formula, symmetry, case, observed, method, remark, result
BaNiS2, Cmcm, -, -, r2SCAN, -, calculated band-gap energy 0.00 eV
NbCo4Be2Si2, P4/nmm, -, -, r2SCAN, -, enthalpy of formation -0.49 eV/atom
MnOF2·2H2O, C2/m, -, -, r²SCAN+rVV10, -, maximum local magnetic moment 2.14 μ_B; Js 0.00 T; min(E_non-FM) − EFM -236 meV per magnetic atom
Mo2CrB6, P6/mmm, -, -, r2SCAN, -, calculated density 6.73 g/cm3; energy above the convex hull of competing phases 97 meV/atom; cohesive energy 6.09 eV/atom; Fermi-level density of states 0.36 per eV per atom
Tl3GeTe3, R-3, -, -, r2SCAN, -, net magnetization 0.00 μB/atom
Rb3SrCo4O8, P-4, -, -, r²SCAN+U, -, cell volume per atom 15.4 Å3/atom
DyPtSn, P-62m, -, -, r2SCAN, -, cell volume per atom 21.5 Å3/atom
MnO(OH), Cm, -, MnO(OH) (Pnma): volume = 8.72 Å³/atom (diffraction), r2SCAN, -, cell volume per atom 9.2 Å3/atom
Ca2ZrTiO6, R3, -, -, r²SCANh, -, enthalpy of formation -3.50 eV/atom
Cs2AuVS4, Fddd, -, -, r²SCAN+rVV10, the crystal is unstable, negative of the reaction energy for O2 uptake 5.07 eV per molecule
Na4BaP2, R-3m, -, -, LAK, -, calculated Eg^dir 1.78 eV
LaY2Ge6, P-4m2, compare: mixture, -, LDA against the same mixture, -, LDA energy relative to the mixture of competing phases 27 meV/atom
Cs2WMn2As4, P42/nnm, -, -, r²SCAN+rVV10, -, net magnetization 0.00 μB/atom
CsAlTiO4, F-43m, -, -, r²SCANh, -, calculated band-gap energy 5.90 eV
KBS2O8, P1, -, -, r2SCAN, -, calculated density 2.63 g/cm3
WMoCl4F2, Cm, -, -, r²SCAN+rVV10, -, cell volume per atom 20.3 Å3/atom